Computed values

CoLu<sub>2</sub>MgO<sub>6</sub> (R-3) by r²SCAN+rVV10 → largest atomic spin magnetic moment 0.837 μ_B
Bi<sub>2</sub>Mn<sub>2</sub>Ba (I4/mmm), at 1 GPa by r²SCAN+rVV10 → largest atomic spin magnetic moment 4.325 μ_B; vs measured: Bi2Mn2Ba (ThCr2Si2-type, I4/mmm) at ambient pressure: ordered moment = 3.83 μB (single crystal, for Mn, 4 K, single-crystal neutron diffraction)
SnCoF<sub>6</sub> (R-3) by LDA+U → largest atomic spin magnetic moment 2.696 μ_B
MnO (R3m) by PBEsol+SOC → largest atomic spin magnetic moment 4.022 μ_B, magnitude of the largest atomic orbital magnetic moment 0.002 μ_B; vs measured: MnO (Fm-3m): ordered moment = 5 μB (for Mn, neutron diffraction)
CoNiS<sub>2</sub> (P-4m2) by HISS → largest atomic spin magnetic moment 2.538 μ_B
CuSiSO<sub>2</sub> (Pmc2<sub>1</sub>), at 1 GPa by r²SCAN+D3(BJ) (remark: doubtful: the k-mesh, or the interpolation on it, may be too coarse) → largest atomic spin magnetic moment 0.272 μ_B
GaVO<sub>3</sub> (R-3), on the lattice of VAlO3 by HSE → largest atomic spin magnetic moment 1.610 μ_B
ilmenite-type TiNiO<sub>3</sub>, -1.5% uniaxial strain along [0001], other dimensions held by r²SCAN+rVV10 (remark: not the ground state) → largest atomic spin magnetic moment 1.646 μ_B, strain energy per atom 2.085 meV atom⁻¹, uniaxial stress (tension positive) -4.516 GPa; vs measured: unstrained TiNiO3 (R-3): ordered moment = 2.3 μB (for Ni, neutron diffraction)